Calculated properties

According to r2SCAN meta-GGA, Hf2MgO6Zn (space group #146) (remark: without LO-TO splitting) has a top zone-centre optical mode of 672 cm-1.
At the PET-MAD-S 1.6 (machine-learned potential) level, TiNb4N5 (space group Immm) (remark: without LO-TO splitting) shows a top zone-centre optical mode of 612 cm-1.
According to r2SCAN meta-GGA, cubic barium metatitanate (under uniaxial strain of -0.8% in the [110] direction) (remark: without LO-TO splitting) has a top zone-centre optical mode of 478 cm-1. When unstrained BaTiO3 (P4mm) is measured, the highest zone-centre phonon is 515 cm⁻¹ (single crystal, Raman).
At the PET-MAD-S 1.6+D3(BJ) (machine-learned potential) level, GaLiSTe (space group #160) (remark: without LO-TO splitting) shows a top zone-centre optical mode of 412 cm-1.
At the DFT (PBE) level, hexagonal close-packed elemental magnesium (remark: without LO-TO splitting) shows a top zone-centre optical mode of 255 cm-1. Experimentally, it has a highest zone-centre phonon of 7.23 THz (hcp, 290 K, Γ3+ mode, from force-constant fit to measured phonon data).
According to PET-MAD-S 1.6 (machine-learned potential), germanium disulphide (space group #205) (in the SnS2 lattice) (remark: without LO-TO splitting) has a top zone-centre optical mode of 206 cm-1.
According to DFT (PBEsol), CLa3Y (space group #221) (remark: without LO-TO splitting) has a top zone-centre optical mode of 139 cm-1.
According to DFT (PBEsol), hexagonal close-packed aluminium (remark: without LO-TO splitting) has a top zone-centre optical mode of 302 cm-1.
According to PET-OMat-S (machine-learned potential), HfN3Zr2 (space group #164) (remark: without LO-TO splitting) has a top zone-centre optical mode of 624 cm-1.
At the DFT-LDA level, tausonite (strontium titanium trioxide) (biaxially strained by +1.6% in the (001) plane, cell otherwise fixed) (remark: without LO-TO splitting) shows a top zone-centre optical mode of 540 cm-1. Experiment gives unstrained SrTiO3 (cubic perovskite, Pm-3m) a highest zone-centre phonon of 546.1 cm⁻¹ (single crystal, 300 K, FTIR reflectivity).
According to GFN1-xTB (tight binding), Al2Ga5O12Y (space group #146) (remark: without LO-TO splitting) has a top zone-centre optical mode of 623 cm-1.
At the DFT (PBEsol) level, K3NbO8 (space group I-42m) (remark: without LO-TO splitting) shows a top zone-centre optical mode of 913 cm-1. As measured, K3NbO8 (I-42m) has a highest zone-centre phonon of 840 cm⁻¹ (powder, room-temperature Raman).
At the DFT (PBEsol) level, scotlandite (lead sulphite) (remark: without LO-TO splitting) shows a top zone-centre optical mode of 914 cm-1. Measurements on it find a highest zone-centre phonon of 935 cm⁻¹ (Raman).
At the PET-OMat-S (machine-learned potential) level, Si2CGe (space group P3m1) (remark: without LO-TO splitting) shows a top zone-centre optical mode of 678 cm-1.
According to DFT (PBE), BaF4Sr (space group #123) (biaxially strained by +1% in the (100) plane) (remark: without LO-TO splitting) has a top zone-centre optical mode of 320 cm-1.
At the PET-OMat-S (machine-learned potential) level, CoFePd2 (space group #216) (remark: without LO-TO splitting) shows a top zone-centre optical mode of 206 cm-1.
At the PET-OMat-S (machine-learned potential) level, S2SeTeZn4 (space group #156) (remark: without LO-TO splitting) shows a top zone-centre optical mode of 309 cm-1.
At the MACE-MPA-0 (machine-learned potential) level, CGeLi4O6 (space group #5) (remark: without LO-TO splitting) shows a top zone-centre optical mode of 1392 cm-1.
At the DFT (PBEsol) level, F2HfMoN2 (space group #115) (remark: without LO-TO splitting) shows a top zone-centre optical mode of 650 cm-1.
At the PET-OMAD-S (machine-learned potential) level, Hg3S2Se (space group #164) (in the Pb3S2Se lattice) (remark: without LO-TO splitting) shows a top zone-centre optical mode of 115 cm-1.
According to PET-MAD-S 1.6 (machine-learned potential), thallium lead triiodide (space group #221) (2 GPa) (remark: without LO-TO splitting) has a top zone-centre optical mode of 125 cm-1.
At the SevenNet-l3i5 (machine-learned potential) level, Mg4SeTe3 (space group #156) (remark: without LO-TO splitting) shows a top zone-centre optical mode of 275 cm-1.
According to DFT (PBEsol), PtSbSc (space group #216) (in the ScNiSb lattice) (remark: without LO-TO splitting) has a top zone-centre optical mode of 293 cm-1.
At the rev-vdW-DF2 level, beta-SnSe (space group Cmcm) (-2% biaxial strain in the (010) plane) (remark: without LO-TO splitting) shows a top zone-centre optical mode of 149 cm-1.
At the DFT-LDA level, vacancy-ordered double perovskite dipotassium hexabromoplatinate (remark: without LO-TO splitting) shows a top zone-centre optical mode of 248 cm-1. Measurements on K2PtBr6 (Fm-3m) find a highest zone-centre phonon of 251 cm⁻¹ (cubic, powder, infrared and INS).
At the DFT (PBEsol) level, wurtzite ZnS (space group P63mc) (-2.4% biaxial strain in the (0001) plane) (remark: without LO-TO splitting) shows a top zone-centre optical mode of 346 cm-1. Experimentally, unstrained ZnS (F-43m) has a highest zone-centre phonon of 276.9 cm⁻¹ (inelastic neutron scattering at room temperature).
At the PET-OMat-S (machine-learned potential) level, a sheet of C12Mg (remark: without LO-TO splitting) shows a top zone-centre optical mode of 1546 cm-1.
According to DFT (PBEsol), NbSb2Ta (space group #44) (remark: without LO-TO splitting) has a top zone-centre optical mode of 238 cm-1.
At the SevenNet-l3i5 (machine-learned potential) level, PtAgCuIn (space group Pmmm) (remark: without LO-TO splitting) shows a top zone-centre optical mode of 174 cm-1.
At the DFT (PBEsol) level, CuO2Zn (space group #156) (remark: without LO-TO splitting) shows a top zone-centre optical mode of 486 cm-1.
At the DFT (PBEsol) level, Pb3ZrSn2O9 (space group Cm) (remark: without LO-TO splitting) shows a top zone-centre optical mode of 776 cm-1.
At the DFT (PBEsol) level, TiSnO4 (space group F-43m) (remark: without LO-TO splitting) shows a top zone-centre optical mode of 964 cm-1.